Calculated properties

compound; space group; system; functional; remark; calculated electronic band gap [eV]; lab value
monoclinic CdHgZn2S4; Cm, No. 8; (010) slab, 9.9 Å thick film; GGA-PBE; -; 1.92; -
zinc-blende cadmium telluride; F-43m, No. 216; -; HSE06@PBE; -; 1.27; band gap 1.45 eV (cubic)
indium phosphide; -; (110) surface slab, ≈12-Å-thick layer; HSE06@PBE; -; 1.79; -
trigonal Ti2MoWFe8; P3m1, No. 156; -; r²SCAN; -; 0.00; -
CuPt-ordered InAlP2; R3m; (11-20) surface, 6.1 Å film; HSE06@PBE; -; 1.30; Al0.5In0.5P (alloy, F-43m): smallest direct gap 2.69 eV (film, 5 K)
wurtzite SiGe; P63mc; -; LDA; -; 0.33; Si0.5Ge0.5 (alloy, amorphous): optical gap 1.43 eV (film, hydrogenated a-Si,Ge:H, about 50 at.% Ge, magnetron sputtered, Tauc plot)
2H-lead iodide; -; -; r2SCAN+rVV10; -; 2.53; band gap 2.6 eV (300 K)
trigonal ordered Sn0.25Si0.75; P3m1, No. 156; -; SCAN; -; 0.21; -
NaSbSSe; R3m; (11-20) surface, 10.2 Å film; HSE06@PBE; -; 1.56; -
Mg2TeSe; P-4m2; -; HSE; -; 2.83; -
cubic barium titanate; -; -; r²SCAN; -; 2.18; band gap 3.41 eV (thermal gap from high-temperature equilibrium conductivity (above 600 C), conductivity minimum vs PO2)
cubic NaBiSe2; Fd-3m, No. 227; -; TPSS; -; 1.49; -
InB2N3; R-3c; sheet, 1 layer; HSE06@PBE; -; 4.33; -
hexagonal Pb2CGe; P63mc, No. 186; (10-10) slab, 3.6 Å thick film; GGA-PBEsol; -; 0.00; -
orthorhombic NbWMo; Fmm2, No. 42; (010) slab, 11.3 Å thick film; r²SCAN; -; 0.00; -
tetragonal ordered PtSi0.25Ge0.75; I4mm, No. 107; -; LDA; -; 0.00; -
orthorhombic NbMoB4; Immm, No. 71; -; rSCAN; -; 0.00; -
chalcopyrite silver indium sulfide; I-42d, No. 122; (110) slab, 6.2 Å thick film; GGA-PBEsol; -; 1.49; bulk AgInS2 (chalcopyrite, I-42d): band gap 1.9 eV
M'-YTaO4; P2/c; (010) surface, 16.6 Å film; GGA-PBE; -; 4.07; YTaO4 (P2/c): optical gap 5.1 eV (at an unstated temperature, from absorption and luminescence, on a powder)
A-type lutetium oxide; -; (0001) slab, 11.4 Å thick film; HSE06@PBE; -; 5.64; bulk Lu2O3 (Ia-3): band gap 5.5 eV (optical edge)
trigonal YGa2AlN4; P3m1, No. 156; -; GGA-PBEsol; -; 1.88; -
β-antimony tetroxide; -; -; r²SCAN; -; 2.74; SbO2 (Pna21): band gap 3.26 eV (powder, UV-vis absorption at room temperature)
hcp yttrium; -; (11-20) slab, 3.6 Å thick film; LDA; -; 0.00; bulk Y (α, P63/mmc): band gap 0 eV (a metal, no gap)
orthorhombic ordered W0.5Mo0.5Te2; Pmma, No. 51; -; rev-vdW-DF2; -; 0.76; -
TaNbTc2; -; (110) film, about 9 Å thick, with Zr for the outermost Ta; GGA-PBEsol; -; 0.00; -
rhombohedral NaYbS2; R-3m, No. 166; (11-20) slab, 7.7 Å thick film; HSE; 4f levels left out; 3.59; bulk NaYbS2 (R-3m): optical gap 2.7 eV (roughly, at an unstated temperature, by optical absorption)
monoclinic Cs2KRbS6; Cm, No. 8; (010) slab, 7.6 Å thick film; HSE06@PBE; -; 2.75; -
1T-hafnium disulfide; -; 2D sheet, N = 3 layers; PBE+D3(BJ); -; 1.09; HfS2 (P-3m1): band gap 1.96 eV (n-type)
orthorhombic Li3AuS2; Ibam, No. 72; (010) slab, 16.9 Å thick film; HSE06@PBE; -; 2.71; -
CaSO4; F-43m; (110) surface, 6.0 Å film; HSE06@PBE; -; 6.83; -
rhombohedral MgZnSn2O6; R3, No. 146; -; GW (G₀W₀@PBE); -; 3.21; -
rhombohedral ordered Ga0.5Al0.5Sb; R3m, No. 160; (11-20) slab, 13.2 Å thick film; HSE06@PBE; -; 1.17; -